Ta2NbC3 in Immm
functional: PET-MAD-S 1.6 (machine-learned potential)
formation enthalpy: -0.73 eV/atom

LaBC in I4mm, Lu substituting for La, 1 in 8
functional: r2SCAN
ΔE_sub: -0.17 eV

monoclinic HfSSe in #11, 2D sheet, 1-layer slab
functional: LDA (VWN)
remark: doubtful: it includes the strain energy of another functional's geometry
cleavage energy E_cl: 0.21 J/m²

chalcopyrite silver gallium disulfide in #122
functional: PBEsol
lattice parameter a: 5.650 Å
length of lattice vector c: 10.49 Å
density ρ: 4.795 g/cm³
⟨d_NN⟩: 2.341 Å
average nearest-neighbor distance around S (CN = 4): 2.394 Å
experiment: a = 5.753, c = 10.28 Å (chalcopyrite), density = 4.72 g/cm³ (chalcopyrite, X-ray)

hexagonal molybdenum mononitride (MoN) in #194, neutral Mo-site vacancy (site 1 of 2), 32-site supercell
functional: LAK
near-Fermi-level density of states (DOS, window half-width ≈ 0.4 eV): 0.371 states/eV per atom

WC-type CrC in P-6m2, (11-20) surface, 8.0 Å film
functional: PBEsol
remark: doubtful
specific surface energy: 3.94 J/m²

orthorhombic Cd₂PbS₃(100) surface in #44, 6.3 Å thick film
functional: HSE06@PBE
theoretical VBM–CBM gap: 2.29 eV

monoclinic PtFeSi₂ in #4
functional: PET-OMat-S (machine-learned potential)
lowest Γ-point phonon frequency excluding acoustic modes (imaginary reported as negative): 64.20 1/cm

cubic Zn₄Te₃S in #215, neutral S self-interstitial, 32-site supercell
functional: PBEsol
displacement d_max of the most displaced host atom: 1.041 Å

monoclinic dicalcium germanate (Ca₂GeO₄) in #14, neutral Ge on the Ca site (site 2 of 2), 28-site supercell
functional: PBEsol
average displacement of first-nearest-neighbor atoms away from the defect site: 0.070 Å
displacement d_max of the most displaced host atom: 0.452 Å

rhombohedral Pt₂Ti₂GeSi in #160, neutral Ti on the Pt site (next to 3 Ge, 1 Si and 4 Ti), pure-element reservoirs, 24-atom supercell
functional: PBE
remark: doubtful: it includes the strain energy of another functional's geometry
ΔE_f: 4.62 eV

monoclinic SnGe₂Si₂ in #8, P replacing Si (site 3 of 4), substitution level 1/12
functional: PW91
theoretical ε(lowest unoccupied) − ε(highest occupied): 0.000 eV

monoclinic PtCo(001) surface in #10, 6.5 Å thick film
functional: PBEsol
specific surface energy: 2.08 J/m²

orthorhombic MnVBe in #40
functional: PBEsol
cell volume per atom: 10.4 Å^3/atom

MgSiN2 in R3m, (11-20) surface, 7.7 Å film
functional: HSE06@PBE
theoretical E_g^dir: 2.829 eV
experiment: MgSiN2 (Pna21): smallest direct gap = 6.35 eV (film, optical transmittance)

copper (Cu), (001) surface slab, ~11 Å thick, outermost Cu replaced by Ir
functional: PBE
⟨d_NN⟩: 2.572 Å
thickness d from the bottommost to the topmost atom: 9.406 Å
distance from a substituent to the closest unsubstituted atom of the slab: 2.684 Å

monoclinic MnLi₂O₃, neutral Li-site vacancy (site 3 of 3), 36-site supercell
functional: r2SCAN
remark: doubtful: the moment doesn't fit the electron count, so bands are partly filled on this k-mesh
total spin magnetic moment of the cell: 0.735 μ_B
largest single-site spin moment (m_max): 2.705 μ_B

trigonal TiHfSe₄ in #164, Cl replacing Se (next to 3 Hf), Cl doping level: 6.25%
functional: rev-vdW-DF2
near-Fermi-level density of states (DOS, window half-width ≈ 0.4 eV): 0.362 states/eV per atom

α-quartz beryllium difluoride(0001) surface, 8.8 Å thick film
functional: PBE
theoretical E_g^dir: 6.849 eV

pyrite-type osmium diselenide, neutral Os-site vacancy, 24-site supercell
functional: PBEsol
remark: doubtful
near-Fermi-level density of states (DOS, window half-width ≈ 0.4 eV): 0.351 states/eV per atom

1T-titanium disulphide, neutral S-site vacancy, in the titanium-rich limit, using a cell of 27 atoms
functional: PBE+D3(BJ)
ΔE_f: 0.19 eV

Co3Ni2 in C2/m, (001) surface, 11.6 Å film
functional: PBEsol
work function φ: 4.58 eV

hexagonal SnMn₃(0001) surface in #194, 4.2 Å thick film
functional: PBEsol
near-Fermi-level density of states (DOS, window half-width ≈ 0.2 eV): 1.407 states/eV per atom
DOS spin polarization near E_F: 7.52 %
largest single-site spin moment (m_max): 2.519 μ_B

CrBr₂Cl, 2D sheet
functional: PW91
conduction band minimum below the vacuum level: 4.94 eV

tetragonal InSc₄N₅(100) surface in #87, 10.8 Å thick film
functional: PBE
ionisation energy: 3.86 eV

tetragonal GaAlN₂ in #123
functional: PBEsol
highest Gamma-point phonon wavenumber of the calculated cell: 641.3 1/cm
ΔE_mix vs. Fm3̄m AlN and Fm3̄m GaN: 35.34 meV atom⁻¹

O3-RhNaO₂, neutral Na-site vacancy, pure-element reservoirs, 28-atom supercell
functional: PBEsol
ΔE_f: 1.97 eV

orthorhombic MoSeTe in #31, As replacing Te (site 1 of 2), As doping level: 25%
functional: LDA
near-Fermi-level density of states (DOS, window half-width ≈ 0.4 eV): 0.366 states/eV per atom

trigonal lanthanum lutetium oxide (LaLuO₃) in #156
functional: PBE
cell volume per atom: 14.7 Å^3/atom

WSSe in P-3m1, sheet, 1 layer
functional: optB88-vdW
remark: doubtful
ionisation energy: 5.40 eV

monoclinic K₃CsS₆ in #8
functional: PET-OMAD-S+D3(BJ) (machine-learned potential)
K_0: 22 GPa

cubic PdCoFe₁₄ in #221
functional: LAK
remark: doubtful: it includes the strain energy of another functional's geometry
formation enthalpy: -0.01 eV/atom